Simulation summary

Q: What does DFT (PBE) give for B1 zirconium mononitride ((001) plane strained biaxially by -0.75%)?
A: The average volume per atom is 12.0 Å^3/atom.
When unstrained ZrN (Fm-3m) is measured, the volume is 11.99 Å³/atom (diffraction).

Task: estimate the DFT (PBEsol) result for rhombohedral HfSiTi [R3m].
Answer: average volume per atom 18.6 Å^3/atom

Q: What does r2SCAN meta-GGA give for zinc blende ZnS?
A: The average volume per atom is 19.6 Å^3/atom.
In experiments on it, the volume is 19.84 Å³/atom (diffraction).

Task: estimate the DFT (PBE) result for trigonal Cd2S3Zn [P3m1].
Answer: average volume per atom 23.9 Å^3/atom